[GLLB-SC] CdMg2ZnS3Se [No. 8], +1.2% biaxial strain in the (001) plane: electron effective mass = 0.23 m_e
[MACE-MPA-0 (machine-learned potential)] tungsten disulphide [No. 62]: volume = 19.0 Å³/atom [measured: WS2 (R3m): volume 17.74 Å³/atom (diffraction)]
[PET-OMat-S (machine-learned potential)] Fe2CoGa [No. 123]: volume = 12.0 Å³/atom [measured: Fe2CoGa (Fm-3m): volume 11.99 Å³/atom (diffraction)]
[DFT (LDA)] Sc2Ge2Te5 [No. 156], P3m1 order with 36% unlike pairs (remark: doubtful: it includes the strain energy of another functional's geometry): energy relative to the P-3m1 order = 4.982 meV/atom
[DFT-PBEsol] InNbC2 [P3m1], P3m1 order with 38% unlike pairs: density of states within about 0.4 eV of the Fermi level = 0.178 states/eV per atom, energy relative to the P63mc order = 40.44 meV/atom
[DFT (LDA)] Ga2Al3As5 [No. 160]: density = 4.424 g/cm³, mean distance to the nearest neighbour = 2.436 Å, lattice constant a = 3.983 Å, lattice constant c = 48.77 Å, mean distance from the As site to its 4 nearest neighbours = 2.439 Å
[rev-vdW-DF2] aluminium oxychloride [No. 13], on the lattice of FeOCl: electron effective mass = 0.39 m_e
[DFT-PBE] SmCo6Sn6 [No. 191]: formation energy = -0.14 eV/atom
[DFT-PBE] stannic oxide [No. 87], +1.6% uniaxial strain along [001], other dimensions held: energy relative to the unstrained cell = 2.919 meV/atom, uniaxial stress, positive in tension = 3.988 GPa
[PBE+D3(BJ)] α-bismuth monoiodide, started as C2/m (form 2): density = 7.132 g/cm³, mean distance to the nearest neighbour = 3.088 Å, lattice constant a = 14.37 Å, lattice constant b = 4.380 Å, lattice constant c = 19.91 Å, β of the conventional cell = 92.66 °
[SCAN] sudburyite (PdSb) [P63/mmc], at 4 GPa: volume = 19.7 Å³/atom [measured: PdSb (P63/mmc) at ambient pressure: volume 20.10 Å³/atom (diffraction)]
[GW (G0W0@PBE)] GaAlN2 [No. 156], +2.25% biaxial strain in the (0001) plane: computed smallest direct gap = 3.540 eV